CCl₂F₃I (Cmce, No. 64) was studied in r2SCAN+D3(BJ)-ATM, where its theoretical band gap equals 2.48 eV.
Within HSE, LiLuNiPb (F4̄3m, No. 216) ((001) in-plane biaxial strain of +0.5%) is found to have a theoretical band gap of 0.37 eV.
CdPbHg₄Se₂Te₄ (C2, No. 5) was studied in LDA, where its theoretical band gap equals 1.09 eV.
VWS3Se (P3m1) was studied in HSE06+D3(BJ), where its theoretical band gap equals 0.00 eV.
Sn₅STe₄ (R3m, No. 160) was studied in SevenNet-l3i5 (machine-learned potential), where its bulk modulus equals 34 GPa.
Within SCAN, SiO2 (P6322) (-1% uniaxial strain along [1-100]) is found to have a mean electron mass of 0.57 electron masses. In experiments on SiO2 (amorphous), the electron mass is 0.5 m_e (film, tunnelling effective mass, thermally grown thin oxide, Fowler-Nordheim tunnelling).
Mn₂Ir₂Co₂GaSi (P4̄m2, No. 115) (+1.5% (001) biaxial strain, out-of-plane dimension fixed) was studied in HISS, where its net moment equals 1.32 μB per atom.
NbWSe₄ (Pm, No. 6) was studied in r2SCAN+D3(BJ), where its density of states within about 0.2 eV of the Fermi level equals 0.444 states/eV per atom, its shear modulus (Hill average) equals 33.70 GPa, its Young's modulus (Hill average) equals 82.75 GPa and its Poisson's ratio (Hill average) equals 0.228.
AlRuNi2C (P4/mmm) was studied in PET-OMat-S (machine-learned potential), where its lowest optical phonon at the zone centre (negative if imaginary) equals 99.62 cm⁻¹.
Cu2Sb-type MnAlGe (P4/nmm) (-0.5% uniaxial strain along [100]) was studied in r²SCAN (remark: doubtful), where its energy relative to the unstrained cell equals 0.160 meV/atom and its uniaxial stress, positive in tension equals -0.605 GPa.
Within rev-vdW-DF2, In₂SeS (P6̄m2, No. 187) ((0001) in-plane biaxial strain of -1%) is found to have a mean electron mass of 0.11 electron masses.
NiTa2Se6 (C2/m) (at 1.5 GPa) was studied in rVV10, where its density of states within about 0.2 eV of the Fermi level equals 0.203 states/eV per atom.
CrSb₂Se₆ (R3, No. 146) was studied in r2SCAN+rVV10, where its density of states within about 0.2 eV of the Fermi level equals 0.318 states/eV per atom, its spin polarisation near the Fermi level equals -1.84 % and its largest spin moment on one atom equals 2.943 μB.
Within HSE, CuAgB₂Se₄ (I4̄, No. 82) ((001) in-plane biaxial strain of +0.5%) is found to have a strain normal to the (001) plane of -0.654 %.
PtGe₃Ni₂Si₃ (Amm2, No. 38) (under an applied pressure of 16 GPa) was studied in GGA-PBEsol, where its volume equals 13.2 Å³ per atom.
Within HSE, In₄AsSb₃ (R3m, No. 160) (at the lattice parameters of In₄PSb₃) is found to have a theoretical band gap of 0.00 eV.
MoP₂ (C2/m, No. 12) (ε_[001] = -1.2%, uniaxial) was studied in r²SCAN, where its density of states within about 0.2 eV of the Fermi level equals 0.243 states/eV per atom, its energy relative to the unstrained cell equals 2.196 meV/atom and its uniaxial stress, positive in tension equals -3.781 GPa.
Within PET-OMAD-S (machine-learned potential), CaInBr₃ (R3m, No. 160) (remark: without LO-TO splitting) is found to have a top optical phonon of 204 cm⁻¹.
Within PET-MAD-S 1.6 (machine-learned potential), Zr₆Ge₂N (P3̄1m, No. 162) ((112̄0) in-plane biaxial strain of -2%) is found to have an energy relative to the unstrained cell of 11.18 meV/atom and a mean in-plane stress, positive in tension of -4.340 GPa.
Within GFN1-xTB (tight binding), 3R-MoSe2 (R3m) (+2% uniaxial strain along [0001], other dimensions held) (remark: doubtful: it relaxed to a cell whose proportions differ from the given one's by over 8%) is found to have a mean electron mass of 0.94 electron masses. Measurements on MoSe2 (1H monolayer, P63/mmc) find an electron mass of 0.8 m_e (monolayer, temperature dependence of Shubnikov-de Haas oscillation amplitude).
Within GGA-PBEsol, TiTa₄Mn₅ (P4/mmm, No. 123) is found to have an elastic constant C33 of 463.1 GPa, an elastic constant C44 of 77.49 GPa, a Poisson's ratio (Hill average) of 0.310, a longitudinal speed of sound in a polycrystal of 5.500 km/s, a transverse speed of sound in a polycrystal of 2.885 km/s and an elastic Debye temperature of 402.0 K.
Mo₈Ni (I4/mmm, No. 139) was studied in LDA (remark: doubtful: it includes the strain energy of another functional's geometry), where its energy of formation equals 0.13 eV per atom.
Within HSE, CoCu₃Sn₄ (P3̄m1, No. 164) is found to have a volume of 18.2 Å³ per atom.
Within HISS, Mo₂Al₃ (I4/mmm, No. 139) ((001) in-plane biaxial strain of +1.2%) is found to have a volume of 15.3 Å³ per atom.